DFT (r2SCAN) run on CaCdZn2O4 in P3m1 finished: formation energy per atom = -1.82 eV atom⁻¹
DFT (PBEsol) run on NiSi (nickel monosilicide) in #47 finished: atomic volume = 11.0 A^3/atom [experiment: NiSi (Pnma): volume = 12.10 Å³/atom (diffraction)]
DFT (PBEsol) run on intermetallic InGa2 in #139 finished: atomic volume = 20.4 A^3/atom
PET-OMAD-S (machine-learned potential) run on Cs2BaSrTe2F2 in #99, at 6 gigapascals finished: atomic volume = 27.1 A^3/atom
MS-PBEl run on SrHOCl in #186, (11-20) plane strained biaxially by +0.75% finished: energy difference ΔE with respect to the unstrained lattice = 0.228 meV/atom, average in-plane stress (tensile positive) = 0.417 GPa
TASK run on rock-salt zinc oxide, uniaxial strain ∥ [001]: -0.75% finished: calculated E_gap = 2.36 eV [experiment: ZnO (phase not stated): band gap = 3.4 eV (intrinsic, undoped)]
rev-vdW-DF2 run on WOCl2 (tungsten oxydichloride) in #12 finished: density of states within about 0.4 eV of the Fermi energy = 0.264 states/eV per atom
DFT (PBEsol) run on Sc7Ni2Te2 in Imm2, +1.5% uniaxial strain along [100] finished: density of states within about 0.4 eV of the Fermi energy = 0.962 states/eV per atom, energy difference ΔE with respect to the unstrained lattice = 1.364 meV/atom, longitudinal stress in uniaxial tension (+) or compression (−) = 1.374 GPa
AM05 run on intermetallic Ag5NiSn2 in #160 finished: density of states within about 0.2 eV of the Fermi energy = 0.356 states/eV per atom
hybrid DFT (HSE06) run on NiV2O6 (nickel metavanadate) in #65, at the lattice parameters of NiTa2O6 finished: calculated E_gap = 1.71 eV
PET-OMat-S (machine-learned potential) run on intermetallic CoPt3Ni4 in #44, +2% biaxial strain in (100), no Poisson relaxation finished: energy difference ΔE with respect to the unstrained lattice = 13.80 meV/atom, average in-plane stress (tensile positive) = 8.279 GPa
DFT (PBEsol) run on NbSe (niobium monoselenide) in #63 finished: calculated E_gap = 0.00 eV